| Compound | Space group | System | measured | Method | Remark | Result |
|---|---|---|---|---|---|---|
| Y3Pt5Al4Si2 | Immm, no. 71 | - | - | DFT-r2SCAN | - | net magnetic moment 0.0 μB/atom |
| EuGa2H8 | C2/m, no. 12 | - | - | DFT-r2SCAN | - | largest atomic moment 6.73 μB; magnetisation 0.60 T; lead of parallel spins over the best other order 2 meV per magnetic atom |
| Ra2TiO4 | C2/m | - | - | DFT-r2SCAN | - | volume 19 Å³/atom |
| CuInTe2 | I-42d | - | volume = 29.33 Å³/atom (diffraction) | DFT-PBE | - | volume 31 Å³/atom |
| Sn2Mo3O8 | R3m, no. 160 | - | - | r²SCAN+rVV10 | - | net magnetic moment 0.0 μB/atom |
| cubic BaZrO3 | Pm-3m | - | volume = 14.73 Å³/atom (diffraction) | PBE0 | - | volume 15 Å³/atom |
| KCdAlAs2 | I-4m2, no. 119 | - | - | DFT-r2SCAN | - | formation energy -0.5 eV/atom |
| LiV3S4 | P-3m1 | - | - | DFT-r2SCAN | - | volume 16 Å³/atom |
| Ag2Cu2O3 | I4_1/amd, no. 141 | - | - | r²SCAN+rVV10 | - | density 7.13 g/cm³; energy above competing phases 17 meV/atom; cohesive energy 3.83 eV/atom |
| AsO2Cl3 | Cc, no. 9 | - | - | r²SCAN+D4 | - | net magnetic moment 0.0 μB/atom |
| MgGeO3 perovskite | - | no spin | MgGeO3 (phase not stated): formation enthalpy = -1208.3 kJ/mol (298 K) | r²SCAN+U | - | formation energy -2.3 eV/atom |
| Cd2AuI7 | I2_12_12_1, no. 24 | - | - | DFT-PBE | - | volume 163 Å³/atom |
| Ti4Mn3Cu | Im-3m, no. 229 | - | - | DFT-r2SCAN | - | largest atomic moment 1.90 μB; magnetisation 0.17 T; size of the spin polarisation at Fermi level 64 % |
| LuOCl | R-3m, no. 166 | - | - | DFT-r2SCAN | - | volume 19 Å³/atom |
| GdBO3 | P21/c | - | GdBO3 (P63/mmc): volume = 12.60 Å³/atom (diffraction) | DFT-r2SCAN | - | volume 12 Å³/atom |
| V2Fe5 | P6/mmm | - | - | DFT-PBE | - | net magnetic moment 0.0 μB/atom |
| MnRhP | Pnma, no. 62 | - | - | DFT-PBE | - | formation energy -0.6 eV/atom |
| CsHgAlF6 | Imma | - | - | DFT-r2SCAN | - | formation energy -3.0 eV/atom |
| NaBiS2 | C2/c, no. 15 | - | - | DFT-PBE | - | formation energy -0.7 eV/atom |
| GaO | P2_1/m, no. 11 | - | - | DFT-r2SCAN | - | formation energy -1.6 eV/atom |
| InSiI5 | P1, no. 1 | - | - | r²SCAN+rVV10 | - | net magnetic moment 0.0 μB/atom |
| CuRhTeSe3 | Pm | - | - | DFT-r2SCAN | - | net magnetic moment 0.0 μB/atom |
| Rb4Cr3Cl10 | C2, no. 5 | - | - | r²SCAN+U+rVV10 | the magnetic order is undecided | largest atomic moment 3.41 μB; magnetisation 0.10 T; lead of parallel spins over the best other order -32 meV per magnetic atom |
| Li6Mn3Sn5O16 | Pc, no. 7 | gap: HSE06, wavelength: 589, thickness: 500 | - | r²SCAN+U with independent particles and HSE06's gap | - | spread of the onset of absorption between polarisations 1.01 eV; absorption coefficient at 589 nm 0.15 per μm; limiting solar efficiency of a film 500 nm thick 7.8 %; electronic permittivity by independent particles 3.48 |
| Ba2TiMoO6 | I4/mmm, no. 139 | - | - | r²SCAN+U | - | density 6.47 g/cm³ |
| LiMn2Ge2 | I4/mmm, no. 139 | - | - | DFT-r2SCAN | - | volume 18 Å³/atom |
| Cu2ZnO3 | F222 | - | - | r²SCAN+rVV10 | - | density 6.05 g/cm³; cohesive energy 4.13 eV/atom |
| USb | R-3m | - | USb (Fm-3m): formation enthalpy = -138.5 kJ/mol (298.15 K, direct reaction calorimetry) | r²SCAN+rVV10 | - | formation energy -0.7 eV/atom |
| TiVO3 | R3c | - | - | DFT-HSE06 | - | band gap by HSE06 1.25 eV |
| Cs2RbGdCl6 | P2_1/c, no. 14 | - | - | r²SCAN+rVV10 | the magnetic order is undecided | net magnetic moment 0.7 μB/atom |
| K2MnIrO6 | R3, no. 146 | - | - | DFT-r2SCAN | - | volume 14 Å³/atom |
| Lu2Hf4O11 | Cm, no. 8 | - | - | DFT-HSE06 | - | calculated band gap 6.0 eV |